Simulation summary

In experiments on unstrained WO3 (monoclinic, P21/c), the band gap is 2.8 eV.
Task: estimate the GW (G0W0@r2SCAN) result for gamma-WO₃ ([010], [001] shear strain component = +3%).
Answer: calculated band gap 2.7 eV

Q: What does rSCAN give for Cu₂HgPbS₄ in I4̄2m, no. 121 (remark: doubtful: it includes the strain energy of another functional's geometry)?
A: The formation energy per atom is -0.3 eV/atom.

Q: What does r2SCAN meta-GGA give for beta′-AgZn in Pm3̄m, no. 221?
A: The density of states N(E) averaged over approximately EF ± 0.2 eV is 0.235 states/eV per atom and the ⟨vF⟩ is 15.23 10⁵ m/s.

Task: estimate the DFT (PBEsol) result for CuScS2 in P-4m2.
Answer: formation energy per atom -1.2 eV/atom

In experiments on Na2H11PO8 (Pmn21), the volume is 9.72 Å³/atom (diffraction).
Task: estimate the r2SCAN+D3(BJ) result for Na₂H₁₁PO₈ in Pmn2₁, no. 31.
Answer: mean atomic volume 9 Å³ per atom

Experimentally, unstrained ScCuO2 (P63/mmc) has a volume of 12.77 Å³/atom (100 K, diffraction).
Task: estimate the HSE06 hybrid DFT result for 2H-ScCuO₂ (ε_[0001] = +1.5%, uniaxial).
Answer: mean atomic volume 13 Å³ per atom

Task: estimate the WC result for HgSnBi2 in Fm-3m (at 4.5 GPa).
Answer: calculated band gap 0.0 eV

Task: estimate the DFT (PBEsol) result for Cd₂Hg₂S₃Se in Pm, no. 6 (-0.75% equibiaxial strain in (010)).
Answer: mean atomic volume 26 Å³ per atom

Task: estimate the r2SCAN+rVV10 result for Pb₃Cd₂S₅ in I4/mmm, no. 139.
Answer: conduction-band effective mass 0.26 m0

Task: estimate the WC result for FeCoC in P2/m (spins parallel).
Answer: maximum spin magnetic moment on a single atom 1.638 Bohr magnetons

Task: estimate the DFT (PBEsol) result for Co5Ge3 in Cmmm.
Answer: formation energy per atom -0.2 eV/atom

Task: estimate the DFT (PBEsol) result for MgSn2Bi2 in R-3m.
Answer: bulk elastic modulus 43 GPa

Q: What does r2SCAN meta-GGA give for Ge3Si7 in Cm?
A: The average of the 4 shortest interatomic distances from the Ge site is 2.398 angstrom.

Experiment gives InSb (zinc blende, F-43m) a highest zone-centre phonon of 180 cm⁻¹ (Raman spectroscopy).
Q: What does SevenNet-0 (machine-learned potential) give for rock salt InSb in Fm3̄m, no. 225 (remark: without LO-TO splitting)?
A: The ω_max(Γ) is 49 1/cm.

Q: What does GW (G0W0@r2SCAN) give for RuO₄ in C2/c, no. 15 (at 2 GPa)?
A: The calculated band gap is 5.1 eV.

Task: estimate the HSEsol+SOC result for Ti₆IrBi in Pm3̄, no. 200 (at 6 GPa).
Answer: calculated band gap 0.0 eV